{"formula": "Mn3Ge", "sg": "Pm-3m", "case": "spins up-up-down", "lab value": "Mn3Ge (phase not stated): band gap 0 eV (a metal, no gap)", "xc": "LDA", "theoretical band gap [eV]": 0.0}
{"formula": "Fe2AlSe2", "sg": "I4/mmm", "xc": "HSE06", "theoretical band gap [eV]": 0.0}
{"formula": "ScZrP2", "sg": "R-3m, #166", "case": "[0001] axis strained uniaxially by +2.4%", "xc": "SG4", "volume [Å³/atom]": 18}
{"formula": "Li6AsSb", "sg": "P-6m2", "xc": "HSE06", "formation energy [eV/atom]": -0.8}
{"formula": "KNaZnO2", "sg": "C2/m", "xc": "MACE-MPA-0 (machine-learned potential)", "bulk modulus [GPa]": 45}
{"formula": "NbCrPt6", "sg": "P4/mmm, #123", "xc": "r2SCAN", "volume [Å³/atom]": 15}
{"formula": "Sc5Sb4Se", "sg": "I4/m, #87", "case": "[100] axis strained uniaxially by -0.75%", "xc": "r2SCAN", "lattice constant c [Å]": 5.833, "density [g/cm³]": 5.375, "mean distance to the nearest neighbour [Å]": 2.857, "shortest distance from Sc to its first shell of neighbours [Å]": 2.816, "longest distance from Sc to its first shell of neighbours [Å]": 2.938, "mean transverse strain [%]": 0.152}
{"formula": "MgZrPd2", "sg": "P4/mmm, #123", "xc": "MACE-MPA-0 (machine-learned potential)", "volume [Å³/atom]": 18}
{"formula": "CdSiN2", "sg": "I-42d", "case": "-2.4% biaxial strain in the (001) plane", "xc": "PBEsol", "hole mass (harmonic mean over directions) [m_e]": 1.002, "energy relative to the unstrained cell [meV/atom]": 9.689, "mean in-plane stress, positive in tension [GPa]": -5.583}
{"formula": "Cr2Ru3Rh3Zn4", "sg": "Pmmm", "xc": "SCAN+rVV10", "remark": "doubtful", "net magnetic moment [μB/atom]": 0.4}
{"formula": "Li9NO3", "sg": "Pm-3m, #221", "xc": "MACE-MPA-0+D3(BJ) (machine-learned potential)", "lowest optical phonon at the zone centre (negative if imaginary) [cm⁻¹]": -159.9}
{"formula": "CsRbNiCl5", "sg": "Imm2, #44", "xc": "PET-OMat-S (machine-learned potential)", "formation energy [eV/atom]": -1.5}
{"formula": "MgBe3Po4", "sg": "P-43m, #215", "xc": "PBEsol", "formation energy [eV/atom]": -0.1}
{"formula": "CuAgSb2S4", "sg": "Pmn21", "xc": "r2SCAN", "volume [Å³/atom]": 22}
{"formula": "Cu2InAlSSe3", "sg": "P1", "xc": "r2SCAN", "median energy of the optical transitions [eV]": 4.913}
{"formula": "PdTaF6", "sg": "Fm-3m, #225", "xc": "rMS-RPBEl", "theoretical band gap [eV]": 0.0}
{"formula": "C6H6BrN", "sg": "P21/m, #11", "case": "at 3 gigapascals", "lab value": "C6H6BrN (P21/m) at ambient pressure: volume 11.43 Å³/atom (120 K, diffraction)", "xc": "r²SCAN+D3(BJ)", "volume [Å³/atom]": 9}
{"formula": "LaY2O4", "sg": "Cmcm, #63", "case": "(001) in-plane biaxial strain of +1.5%", "xc": "r2SCAN", "volume [Å³/atom]": 15}
{"formula": "BaAlBO3F2", "sg": "P63/m", "case": "at 8 GPa", "xc": "HSE06", "remark": "doubtful", "mean electron effective mass [m_e]": 0.45}
{"formula": "Rh6SnPb", "sg": "C2/m, #12", "case": "chemically ordered, Cmmm", "xc": "AM05", "density of states within about 0.4 eV of the Fermi level [states/eV per atom]": 1.133}
{"formula": "C5P4", "sg": "R3c, #161", "xc": "rev-vdW-DF2", "elastic constant C13 [GPa]": 2.63, "elastic constant C33 [GPa]": 17.19, "elastic constant C44 [GPa]": 5.58, "Poisson's ratio (Hill average)": 0.238}
{"formula": "MgLiCuSiSTe3", "sg": "P1", "xc": "r²SCANh", "theoretical smallest direct gap [eV]": 2.132, "median energy of the optical transitions [eV]": 5.731}
{"formula": "SrAg2Te2", "sg": "P-3m1, #164", "xc": "r²SCAN-L", "volume [Å³/atom]": 30}
{"formula": "manganese telluride (MnTe)", "sg": "I-4m2, #119", "lab value": "MnTe (NiAs type, P63/mmc): ordered moment 5 μB (for Mn)", "xc": "r2SCAN", "largest spin moment on one atom [μB]": 4.474}